Calculated properties

| Compound | Symmetry | System | Method | Remark | Result | measured |
|---|---|---|---|---|---|---|
| Al2PbGeI2 | P3m1 | two-dimensional (2D) nanosheet, 1 layer | LDA | - | cleaving energy 0.20 J/m2 | - |
| MgSiAs2 (11-20) surface | P3m1 | 4.0 Å film | PBEsol+D3(BJ) | - | electron affinity 4.15 eV | - |
| Al2NP (11-20) surface | P3m1 | 8.7 Å film | LAK | - | electron affinity 3.59 eV | - |
| FeB-type TiSi (100) surface | - | 9.8 Å film | PBE | - | density of electronic states g(E) within roughly 0.2 eV on either side of the Fermi level 0.586 states/eV per atom | - |
| Hf2TiN3 | Immm | - | PBE | doubtful: it includes the strain energy of another functional's geometry | ΔE_mix vs. Fm-3m HfN and Fm-3m TiN 2.259 meV/atom | - |
| orthorhombic SnSe | Pnma | two-dimensional (2D) nanosheet, 1 layer | rev-vdW-DF2 | - | mean NN distance 2.726 Å; thickness excluding van der Waals radii 2.813 Å; lattice constant a 4.264 Å; length of lattice vector b 4.367 Å | - |
| Bi3SbTe6 | Pm | two-dimensional (2D) nanosheet, 1 layer | PBE+D3(BJ) | - | mean NN distance 3.055 Å; thickness excluding van der Waals radii 7.556 Å; lattice constant a 4.319 Å; length of lattice vector b 7.494 Å | - |
| Hf4ZrC2N3 | Imm2 | - | PET-OMat-S (machine-learned potential) | - | lowest zone-center optical phonon frequency (negative if imaginary) 94.35 1/cm | - |
| Bi2O2Se (101) surface | I4/mmm | 11.2 Å film | PBEsol | - | electron affinity 3.20 eV | - |
| HfZrS4 | C2/m | two-dimensional (2D) nanosheet, 1 layer | PBE | doubtful: it includes the strain energy of another functional's geometry | formation energy from the elements -1.58 eV atom⁻¹ | - |
| WSSe | R3m | two-dimensional (2D) nanosheet, 3 layers | PBEsol+D3(BJ)-ATM | doubtful | ionisation energy 3.82 eV | - |
| Be2CdZnTeSe3 | Cm | - | PBEsol | - | calculated energy gap 1.62 eV | - |
| Hf3TiSe8 | C2/m | two-dimensional (2D) nanosheet, 1 layer | LDA | doubtful: it includes the strain energy of another functional's geometry | formation energy from the elements -1.20 eV atom⁻¹ | - |
| Ni2Cu3 | - | (001) film, about 12 Å thick ({110} on the underlying cubic axes) | LDA | doubtful | density of electronic states g(E) within roughly 0.2 eV on either side of the Fermi level 0.857 states/eV per atom | - |
| Cs4RhCuC4 (11-20) surface | P-3m1 | 8.4 Å film | PBEsol | - | mean NN distance 2.128 Å; distance between the top and bottom atomic planes of the slab 6.998 Å; separation of the closest pair of atoms 1.275 Å | - |
| Cd2PCl (11-20) surface | P3m1 | 4.3 Å film | PBEsol | - | mean NN distance 2.454 Å; distance between the top and bottom atomic planes of the slab 3.142 Å; separation of the closest pair of atoms 2.414 Å | - |
| Mo2S3Se | Cm | sheet, 2 layers | r2SCAN+rVV10 | - | calculated minimum direct band gap 1.451 eV | - |
| LiCuS (101) surface | P4_2/mmc | 6.4 Å film | PBEsol | - | mean NN distance 2.307 Å; distance between the top and bottom atomic planes of the slab 4.848 Å; separation of the closest pair of atoms 2.244 Å | - |
| alpha-quartz SiO2 | P3_121 | neutral copper in an interstitial position, 27-atom cell, Si-rich | MACE-MPA-0 (machine-learned potential) | - | formation energy 2.95 eV | - |
| GeCSi10 | Cm | - | PBE | - | Hill-averaged shear modulus GH 64.92 GPa; E_Hill 157.9 GPa; highest Gamma-point phonon wavenumber of the calculated cell 664.2 1/cm; Hill-averaged Poisson ratio 0.216; empirically estimated Vickers hardness 9.803 GPa; longitudinal sound velocity vl (polycrystalline) 8.180 km s⁻¹ | - |
| Pt2GeSi | Pmn2_1 | - | PBE | - | lattice constant a 3.661 Å; length of lattice vector b 5.797 Å; unit-cell edge length c 6.053 Å; theoretical density 12.69 g/cm3; mean NN distance 2.478 Å; separation of the closest pair of atoms 2.436 Å | - |
| TiGeSi | C2/c | - | MACE-MPA-0 (machine-learned potential) | - | formation energy from the elements -0.46 eV atom⁻¹ | - |
| CoSb3 | Im-3 | - | PBEsol | - | calculated maximum bandgap in the neighbourhood of the Fermi energy 0.292 eV; calculated energy separation between the highest filled and lowest empty states 0.292 eV | band gap = 0.2 eV (skutterudite, approximate) |
| GaAs | - | - | PET-OMat-S (machine-learned potential) | - | cell volume per atom 23.8 Å^3/atom | volume = 22.59 Å³/atom (diffraction) |
| NbWS2Se2 | Pm | two-dimensional (2D) nanosheet, 2 layers | PBEsol | - | vacuum work function 5.60 eV | - |
| CrSi2-type TaGe2 (0001) surface | - | 11.4 Å film | CHGNet 0.3.0 (machine-learned potential) | - | γ_surf 0.75 J/m2 | - |
| NbMoV8Si6 | I-42m | - | vdW-DF2 | - | cell volume per atom 14.4 Å^3/atom | - |
| rock-salt MnO (110) surface | - | 7.9 Å film | PBE | not the ground state | γ_surf 1.08 J/m2 | - |
| ε-Ti2N | P42/mnm | (001) surface, 6.0 Å film | r2SCAN | - | γ_surf 2.87 J/m2 | - |
| Cd2ZnCuGe2O8 | Pm | - | PBEsol | doubtful: the cell and its end members may not have kept one structure | ΔE_mix vs. Pmc21 CdZnGeO4 and Pmc21 CdCuGeO4 3.008 meV/atom | - |
| rutile TiO2 | - | palladium replacing titanium, 25% Pd | GFN1-xTB (tight binding) | - | calculated maximum bandgap in the neighbourhood of the Fermi energy 0.966 eV; calculated energy separation between the highest filled and lowest empty states 0.966 eV | undoped TiO2 (rutile, P42/mnm): band gap = 3.0 eV (direct) |
| PdNiSi (10-10) surface | P-62m | 15.9 Å film | PBE | - | density of electronic states g(E) within roughly 0.2 eV on either side of the Fermi level 0.314 states/eV per atom | - |